Benchmark for C6H18N2O10Te2V2 (P21/c)

Volume: calculated: r2SCAN+U+rVV10 9.26 Å³/atom | measured: 9.56 Å³/atom (100 K, diffraction)